Calculated properties

KO3Br (11-20) surface (space group R3m), t_film = 18.1 Å by HSE06 => calculated smallest direct gap 5.582 eV
ordered GeSe0.5S0.5, isolated sheet by PBEsol => electron affinity 3.70 eV
ordered In0.5AlGa0.5O3 (space group R3) by LDA => density 5.864 g/cm³, mean distance to the nearest neighbour 1.896 Å, lattice constant a 4.981 Å, lattice constant c 13.22 Å, mean distance from Ga to its 6 nearest neighbours 1.997 Å, mean distance from Al to its 6 nearest neighbours 1.920 Å
Pt2Al3 (space group P-3m1), neutral Pt vacancy defect (Vac_{Pt}), 45-atom supercell, Al-rich conditions by PET-MAD-S 1.6 (machine-learned potential) => formation energy 0.50 eV
ordered HfSnSe1.5S2.5 (space group Cm), isolated sheet, N = 2 layers by r2SCAN+rVV10 (remark: doubtful) => ionization potential 6.42 eV
InAlN2 (space group Pmc21), (010) surface, 17.4 Å film by PBE => mean distance to the nearest neighbour 1.961 Å, distance between the film's outermost nuclei 15.23 Å, shortest distance between two atoms 1.895 Å
6R-PbI2 (space group R-3m), sheet, 1 layer by rev-vdW-DF2 => ionization potential 6.49 eV
alpha-BiB3O6 (space group C2), neutral B vacancy (4-fold site), 30-atom cell by HSE06@PBE => calculated widest gap near the Fermi level 2.407 eV, calculated gap between filled and empty levels 1.548 eV, net spin moment of the cell 3 μB, largest spin moment on one atom 0.464 μB [observed: undoped BiB3O6 (C2): band gap 4.55 eV (single crystal)]